Simulation summary

We ran HSE06@PBE on a two-dimensional crystal of GaS (R-3m) (2L) and found that its calculated smallest direct gap is 2.949 eV. In the lab, GaS (3-layer polytype, R-3m) shows a band gap of 2.55 eV (film, room-temperature photoluminescence).
When a (10-10) slab of wurtzite SiGe (hydrogen-terminated film, 13.6 Å thick) is calculated with HSE06@PBE, the calculated smallest direct gap is 1.339 eV.
When a (110) slab of beta-GaN (t_film = 6.4 Å) is calculated with HSE06@PBE, the calculated smallest direct gap is 2.738 eV. Measurements on bulk GaN (zincblende, F-43m) find a band gap of 3.3 eV (0 K, direct).
We ran DFT-PBEsol on a (010) slab of Al4GaAs5 (Cm) (t_film = 8.0 Å) and found that its calculated smallest direct gap is 1.281 eV.
When a (11-20) slab of wurtzite SiC (hydrogen-terminated film, 7.7 Å thick) is calculated with HSE06@PBE, the calculated smallest direct gap is 4.050 eV. Experiment gives bulk SiC (3C, F-43m) a smallest direct gap of 6.0 eV (298 K).
When the (100) surface of Sc3InN4 (I4/mmm) (11.3 Å film) is calculated with HSE03, the calculated smallest direct gap is 2.090 eV.
We ran DFT-PBE on the (100) surface of ZrO2 (P42/nmc) (7.2 Å film) and found that its calculated smallest direct gap is 3.560 eV. When ZrO2 (tetragonal, P42/nmc) is measured, the smallest direct gap is 5.87 eV (film, nanostructure, 5 nm layers in Al2O3 nanolaminate, Al2O3 absorption subtracted, optical transmission and reflection).
When the (110) surface of β-Ga2O3 (C2/m) (6.0 Å film) is calculated with DFT-PBE, the calculated smallest direct gap is 2.342 eV. In the lab, bulk Ga2O3 (β, C2/m) shows a smallest direct gap of 4.9 eV (ARPES).
When a two-dimensional crystal of BN (P-6m2) (3L) is calculated with DFT-HSE06, the calculated smallest direct gap is 5.926 eV. In the lab, BN (hexagonal layered, P63/mmc) shows a smallest direct gap of 6.36 eV (film, 300 K, photocurrent excitation spectroscopy).
When a (100) slab of ferroelectric orthorhombic HfO2 (t_film = 10.4 Å) is calculated with HSE06@PBE, the calculated smallest direct gap is 5.991 eV. In the lab, bulk HfO2 (phase not stated) shows a smallest direct gap of 5.9 eV.
When a (110) slab of chalcopyrite ZnGeAs2 (I-42d) (t_film = 8.1 Å) is calculated with DFT-PBE, the calculated smallest direct gap is 0.880 eV. As measured, bulk ZnGeAs2 (I-42d) has a band gap of 1.15 eV.
When a (010) slab of AlGa3InAs5 (Cm) (t_film = 6.2 Å) is calculated with HSE06@PBE, the calculated smallest direct gap is 1.194 eV.
When a sheet of WMoS3Se (Cm) (2 layers) is calculated with GLLB-SC, the calculated smallest direct gap is 1.678 eV.
When a sheet of BiSbSeTe2 (R3m) (3 layers) is calculated with DFT-HSE06, the calculated smallest direct gap is 0.520 eV.
We ran DFT-PBEsol on a (100) film of Ba2SnPbO6 (about 9 Å thick) and found that its calculated smallest direct gap is 0.630 eV.
When ZnO (P42/mnm) is calculated with HSE06@PBE, the calculated smallest direct gap is 2.475 eV. As measured, ZnO (P63mc) has a band gap of 3.25 eV (direct).